Computed values

DFT (PBEsol) gives VCr2 (C2/m) an energy of formation of -0.08 eV per atom. HSE06+D3(BJ) predicts that GaSnSe3 (P-31m) (-0.75% equibiaxial strain in (0001)) has a computed smallest direct gap of 1.121 eV, an energy relative to the unstrained cell of 1.377 meV/atom and a mean in-plane stress, positive in tension of -1.196 GPa. DFT-LDA gives Y2O2BrI (P4mm) (+4.5% shear strain between [110] and [001]) an energy relative to the unstrained cell of 2.286 meV/atom and a shear stress of 0.807 GPa. TM gives Mg2ZnS3 (P-3m1) a volume of 16.8 Å³ per atom. hybrid DFT (HSE06) gives NbMo (Cmmm) a density of states within about 0.2 eV of the Fermi level of 0.531 states/eV per atom and a mean Fermi velocity of 8.758 10⁵ m/s. DFT (PBEsol) gives AgGeSiP3 (Cm) an elastic Debye temperature of 360.6 K. DFT (PBEsol) gives Cr3Si-type Nb3Sb a bulk modulus of 189 GPa. DFT (PBEsol) predicts that SrCa5Se6 (C2/m) has a static permittivity of 12.1. DFT (r2SCAN) predicts that BaAu2SnSe4 (I222) has a lowest optical phonon at the zone centre (negative if imaginary) of 30.59 cm⁻¹. DFT (r2SCAN) gives CdIn2S2Se2 (C2) a mean electron mass of 0.18 electron masses. hybrid DFT (HSE06) gives Al3NbO7 (Cmcm) a lowest optical phonon at the zone centre (negative if imaginary) of -183.3 cm⁻¹. DFT (PBEsol) predicts that BeHgMgTe3 (Imm2) (remark: without LO-TO splitting) has a top optical phonon of 431 cm⁻¹. PET-OMAD-S (machine-learned potential) gives MgTaPd6 (P4/mmm) a lowest optical phonon at the zone centre (negative if imaginary) of 105.7 cm⁻¹. When unstrained CeO2 (cubic fluorite, Fm-3m) is measured, the smallest direct gap is 3.27 eV (powder, UV-vis absorption). DD-r²SCANH gives ceria (CeO2) (+1.5% equibiaxial strain in (111)) a computed smallest direct gap of 3.362 eV. vdW-DF3-opt1 gives ScRhPdCu (Pmmm) an energy of formation of -0.69 eV per atom. DFT (r2SCAN) gives Hg4Se3Te (Cm) (remark: without LO-TO splitting) a top optical phonon of 167 cm⁻¹. DFT (PBEsol) gives Ag2CaCl4 (C2/m) (remark: without LO-TO splitting) a top optical phonon of 242 cm⁻¹. MACE-MPA-0 (machine-learned potential) gives AgAlGeSe2S2 (C2) a shear modulus (Hill average) of 15.93 GPa, a Young's modulus (Hill average) of 41.22 GPa, a highest zone-centre vibration of the computed cell of 407.5 cm⁻¹, an energy of mixing from AgAlGeSe4 and AgAlGeS4 in the I-4 structure of 6.942 meV/atom, a Poisson's ratio (Hill average) of 0.294 and a longitudinal speed of sound in a polycrystal of 3.618 km/s. SevenNet-l3i5 (machine-learned potential) predicts that K3TlIn2I6 (Cm) has a bulk modulus of 13 GPa. DFT (r2SCAN) predicts that CsErS2 (R-3m) (+1.2% equibiaxial strain in (0001)) has a largest spin moment on one atom of 2.791 μB. DFT (PBEsol) predicts that SrAg2GaSn (I4mm) has a lowest optical phonon at the zone centre (negative if imaginary) of 18.11 cm⁻¹. AM05 gives MgNiO2 (Pmmm) (ε_[001] = -1.5%, uniaxial) a volume of 8.9 Å³ per atom. DD-r²SCANH predicts that InAl2As3 (I-4m2) (keeping the InAl2P3 lattice) has a computed band gap of 2.02 eV. DFT (r2SCAN) predicts that BiAsTa2O8 (P-1) has an energy of formation of -2.36 eV per atom.